compound; symmetry; system; functional; remark; result; expt.
Ga2AlB2P5 (010) surface; Cm, monoclinic; 3.5 Å thick film; DFT-r2SCAN; -; electron affinity 3.9 eV; -
rhombohedral barium bismuth oxide; -; -; SevenNet-0 (machine-learned potential); -; energy of formation -1.9 eV/atom; -
orthorhombic silver aluminium oxide (100) surface; -; 5.3 Å thick film; HISS+SOC; -; calculated band gap 3.8 eV; AgAlO2 (Pna21): optical gap = 2.8 eV (give or take 0.1, at an unstated temperature, by diffuse reflectance, on a powder)
Al2SnIBr5; P1, triclinic; -; SOGGA11; doubtful: it includes the strain energy of another functional's geometry; energy of formation -0.8 eV/atom; -
CrI3; R-3; -; r²SCAN+rVV10; -; "largest spin moment on one atom 3.173 μB; orbital moment of the most magnetic element 0.058 μB"; ordered moment = 3 μB (for Cr, 4 K, neutron powder diffraction)
YSc2Rh3; P4/mmm; neutral Sc-on-Y antisite, 24-atom cell; DFT-HSE06; -; density of states within about 0.4 eV of the Fermi level 0.295 states/eV per atom; -
Zn3SSe2; P31m, trigonal; Fe atom occupying a Zn lattice site (next to 4 Se), 1 out of 18; DFT-r2SCAN; -; "lattice constant a 6.817 Å; lattice constant c 6.466 Å; mean distance from the doped site to its 4 nearest neighbours 2.435 Å; change in volume per atom 0.062 %"; -
YScAsTe (11-20) surface; R3m, rhombohedral; 10.0 Å thick film; DFT-HSE06; -; calculated band gap 0.0 eV; -
Cs2MgMnCl6; I4/mmm, tetragonal; Te atom occupying a Cl lattice site, 1 out of 18; DFT-r2SCAN; doubtful: the run may have ended in a false, metastable or unconverged electronic or spin state; calculated widest gap near the Fermi level 2.291 eV; -
NbCu2 (11-20) surface; P6/mmm, hexagonal; 10.6 Å thick film; DFT-HSE06; doubtful; work function 4.6 eV; -
La3Ag2Zn (110) surface; P4/mmm, tetragonal; 10.6 Å thick film; DFT-PBEsol; -; work function 2.9 eV; -
Y5InSe4; I4/m; -; DFT-r2SCAN; -; density of states within about 0.4 eV of the Fermi level 0.340 states/eV per atom; -
Ca2Mn3FeC4; C2, monoclinic; -; PET-OMat-S (machine-learned potential); -; volume 12 Å³/atom; -
silver metaantimonate; C2/m, monoclinic; neutral O vacancy (site 2 of 2), calculated in a cell of 30 atoms; DFT-HSE06; -; "calculated widest gap near the Fermi level 1.802 eV; calculated gap between filled and empty levels 1.802 eV"; undoped AgSbO3 (phase not stated): band gap = 2.4 eV
RbKS; Pnma; (100) surface, 12.2 Å film; DFT-r2SCAN; -; ionization energy 2.6 eV; -
ordered Hf0.4Zr0.6N (001) surface; I4/mmm, tetragonal; 11.3 Å thick film; vdW-DF2; -; density of states within about 0.2 eV of the Fermi level 0.388 states/eV per atom; -